## Mo4S5Te2Se (space group Pm)
PET-MAD-S 1.6+D3(BJ) (machine-learned potential) results
VRH shear modulus G: 26.44 GPa
E<sub>Hill</sub>: 66.04 GPa
maximum zone-centre vibrational frequency of the computational cell: 418.2 cm^-1
mixing enthalpy with respect to Pm Mo<sub>4</sub>S<sub>5</sub>Se<sub>3</sub> and Pm Mo<sub>4</sub>S<sub>5</sub>Te<sub>3</sub>: -7.484 meV per atom
ν<sub>VRH</sub>: 0.249

## trigonal gallium aluminum indium hydride GaAlInH<sub>9</sub> (space group P3m1)
PET-MAD-S 1.6 (machine-learned potential) results
VRH shear modulus G: 35.87 GPa
E<sub>Hill</sub>: 88.67 GPa
maximum zone-centre vibrational frequency of the computational cell: 1978 cm^-1

## HfTa2Nb3N6 (space group Cm)
SevenNet-0 (machine-learned potential) results
VRH shear modulus G: 112.6 GPa
E<sub>Hill</sub>: 300.9 GPa
maximum zone-centre vibrational frequency of the computational cell: 628.1 cm^-1

## RhCo2 (space group P-3m1)
SevenNet-0 (machine-learned potential) results
VRH shear modulus G: 68.28 GPa
E<sub>Hill</sub>: 185.2 GPa
C<sub>11</sub>: 353.2 GPa
C<sub>12</sub>: 162.7 GPa
C<sub>13</sub>: 141.7 GPa
C<sub>33</sub>: 335.9 GPa

## monoclinic Al<sub>4</sub>B<sub>2</sub>GaInP<sub>8</sub> (space group Pm)
PET-OMat-S (machine-learned potential) results
VRH shear modulus G: 52.14 GPa
E<sub>Hill</sub>: 130.8 GPa
maximum zone-centre vibrational frequency of the computational cell: 656.4 cm^-1
mixing enthalpy with respect to Pm GaAl<sub>2</sub>BP<sub>4</sub> and Pm InAl<sub>2</sub>BP<sub>4</sub>: -10.54 meV per atom
ν<sub>VRH</sub>: 0.254
Vickers hardness H<sub>V</sub> from an empirical formula: 7.874 GPa

## orthorhombic N<sub>2</sub>OTi<sub>2</sub> (space group Cmc2<sub>1</sub>)
GGA-PBE results
VRH shear modulus G: 29.65 GPa
E<sub>Hill</sub>: 81.07 GPa

## monoclinic iron nickel boride Fe<sub>3</sub>NiB<sub>4</sub> (space group Pm)
PET-OMat-S (machine-learned potential) results
VRH shear modulus G: 141.4 GPa
E<sub>Hill</sub>: 358.7 GPa
maximum zone-centre vibrational frequency of the computational cell: 770.0 cm^-1
mixing enthalpy with respect to Pnma FeB and Pnma NiB: -1.398 meV per atom

## Ga4TeSe3 (space group P3m1)
PBE+D3(BJ) results
VRH shear modulus G: 18.42 GPa
E<sub>Hill</sub>: 45.98 GPa
C<sub>11</sub>: 86.08 GPa
C<sub>12</sub>: 22.63 GPa

## tetragonal Mn-Au-Zn compound MnAuZn<sub>2</sub> (space group P4/mmm)
PET-OMat-S (machine-learned potential) results
VRH shear modulus G: 37.68 GPa
E<sub>Hill</sub>: 100.4 GPa
C<sub>11</sub>: 147.1 GPa
C<sub>12</sub>: 64.30 GPa
C<sub>13</sub>: 88.18 GPa
C<sub>33</sub>: 123.7 GPa

## FeCo2Ni2 (space group I4/mmm)
MEAM (force field) results
VRH shear modulus G: 84.93 GPa
E<sub>Hill</sub>: 225.6 GPa
C<sub>11</sub>: 349.9 GPa
C<sub>12</sub>: 82.07 GPa
C<sub>13</sub>: 207.6 GPa
C<sub>33</sub>: 302.9 GPa

## monoclinic hafnium cobalt nickel silicide HfCoNiSi<sub>2</sub> (space group C2/m)
MACE-MPA-0 (machine-learned potential) results
VRH shear modulus G: 86.44 GPa
E<sub>Hill</sub>: 222.2 GPa
ν<sub>VRH</sub>: 0.285
polycrystalline longitudinal elastic wave velocity v<sub>l</sub>: 5.774 km/s
transverse elastic wave velocity in the polycrystal: 3.165 km/s
Θ<sub>D</sub> (elastic): 440.6 K

## monoclinic barium tin lead oxide Ba<sub>4</sub>SnPbO<sub>8</sub> (space group P2/m)
MACE-MPA-0 (machine-learned potential) results
VRH shear modulus G: 33.86 GPa
E<sub>Hill</sub>: 88.85 GPa
maximum zone-centre vibrational frequency of the computational cell: 521.7 cm^-1
mixing enthalpy with respect to Pbam Ba<sub>2</sub>PbO<sub>4</sub> and Pbam Ba<sub>2</sub>SnO<sub>4</sub>: 1.186 meV per atom
ν<sub>VRH</sub>: 0.312
polycrystalline longitudinal elastic wave velocity v<sub>l</sub>: 4.347 km/s

## Sc2AlGaO6 (space group R3)
MACE-MPA-0 (machine-learned potential) results
VRH shear modulus G: 87.39 GPa
E<sub>Hill</sub>: 224.7 GPa
maximum zone-centre vibrational frequency of the computational cell: 654.8 cm^-1
mixing enthalpy with respect to R3c ScAlO<sub>3</sub> and R3c ScGaO<sub>3</sub>: 4.036 meV per atom
ν<sub>VRH</sub>: 0.286
polycrystalline longitudinal elastic wave velocity v<sub>l</sub>: 8.075 km/s

## Si2CSn (space group I-42d)
DFT-LDA results
VRH shear modulus G: 81.12 GPa
E<sub>Hill</sub>: 198.8 GPa
C<sub>11</sub>: 210.4 GPa
C<sub>12</sub>: 65.34 GPa
C<sub>13</sub>: 89.26 GPa
C<sub>33</sub>: 178.4 GPa

## monoclinic titanium tungsten oxide TiWO<sub>4</sub> (space group Pc)
PET-OMat-S (machine-learned potential) results
VRH shear modulus G: 77.31 GPa
E<sub>Hill</sub>: 199.6 GPa
maximum zone-centre vibrational frequency of the computational cell: 742.5 cm^-1
ν<sub>VRH</sub>: 0.291
polycrystalline longitudinal elastic wave velocity v<sub>l</sub>: 5.930 km/s
transverse elastic wave velocity in the polycrystal: 3.220 km/s

## monoclinic Cu-Ag-Al compound Cu<sub>2</sub>Ag<sub>3</sub>Al (space group P2/m)
PET-MAD-S 1.6 (machine-learned potential) results
VRH shear modulus G: 29.34 GPa
E<sub>Hill</sub>: 80.42 GPa
maximum zone-centre vibrational frequency of the computational cell: 261.0 cm^-1

## PdCo2IrSi8 (space group P2/m)
MACE-MPA-0 (machine-learned potential) results
VRH shear modulus G: 41.63 GPa
E<sub>Hill</sub>: 115.6 GPa
maximum zone-centre vibrational frequency of the computational cell: 361.3 cm^-1
mixing enthalpy with respect to Cmmm PdCo<sub>3</sub>Si<sub>8</sub> and Cmmm PdIr<sub>3</sub>Si<sub>8</sub>: 5.822 meV per atom

## orthorhombic Hg₈SeSTe₆ (space group Amm2)
PET-OMat-S (machine-learned potential) results
VRH shear modulus G: 13.73 GPa
E<sub>Hill</sub>: 36.64 GPa
maximum zone-centre vibrational frequency of the computational cell: 204.5 cm^-1
mixing enthalpy with respect to I-42m Hg<sub>4</sub>STe<sub>3</sub> and I-42m Hg<sub>4</sub>SeTe<sub>3</sub>: 0.627 meV per atom
ν<sub>VRH</sub>: 0.334
polycrystalline longitudinal elastic wave velocity v<sub>l</sub>: 2.727 km/s

## chalcopyrite CdGeAs2 (space group I-42d)
r2SCAN meta-GGA results
VRH shear modulus G: 31.02 GPa
E<sub>Hill</sub>: 79.65 GPa
C<sub>11</sub>: 92.51 GPa
C<sub>12</sub>: 46.19 GPa
C<sub>13</sub>: 48.62 GPa
C<sub>33</sub>: 81.62 GPa
observed: shear modulus 29.5 GPa, Young's modulus 76.2 GPa, C11 98 GPa (single crystal), C12 60.5 GPa (single crystal), C13 59.7 GPa (tetragonal, single crystal, 298 K), C33 86.6 GPa (single crystal)

## rhombohedral N<sub>2</sub>SiZn (space group R3m)
PBE+D3(BJ) results
VRH shear modulus G: 91.99 GPa
E<sub>Hill</sub>: 235.9 GPa
C<sub>11</sub>: 328.2 GPa
C<sub>12</sub>: 116.7 GPa
C<sub>13</sub>: 91.59 GPa
C<sub>33</sub>: 367.7 GPa

## monoclinic O<sub>4</sub>SiSn (space group C2)
rigid-ion Morse (force field) results
VRH shear modulus G: 16.87 GPa
E<sub>Hill</sub>: 45.18 GPa
maximum zone-centre vibrational frequency of the computational cell: 974.8 cm^-1
ν<sub>VRH</sub>: 0.339
polycrystalline longitudinal elastic wave velocity v<sub>l</sub>: 4.861 km/s
transverse elastic wave velocity in the polycrystal: 2.397 km/s

## tetragonal Y-Nb-Pd compound YNbPd (space group I4mm)
PET-OMat-S (machine-learned potential) results
VRH shear modulus G: 37.18 GPa
E<sub>Hill</sub>: 98.67 GPa
C<sub>11</sub>: 147.1 GPa
C<sub>12</sub>: 46.56 GPa
C<sub>13</sub>: 85.20 GPa
C<sub>33</sub>: 131.8 GPa

## Cs6OBr3Cl (space group R-3c)
SevenNet-0 (machine-learned potential) results
VRH shear modulus G: 5.05 GPa
E<sub>Hill</sub>: 13.14 GPa
C<sub>11</sub>: 17.89 GPa
C<sub>12</sub>: 7.92 GPa
C<sub>13</sub>: 6.81 GPa
C<sub>33</sub>: 19.36 GPa

## MgCd3Zn2O6 (space group P3m1)
GGA-PBEsol results
VRH shear modulus G: 56.03 GPa
E<sub>Hill</sub>: 150.3 GPa
ν<sub>VRH</sub>: 0.342
polycrystalline longitudinal elastic wave velocity v<sub>l</sub>: 5.662 km/s
transverse elastic wave velocity in the polycrystal: 2.777 km/s
Θ<sub>D</sub> (elastic): 414.9 K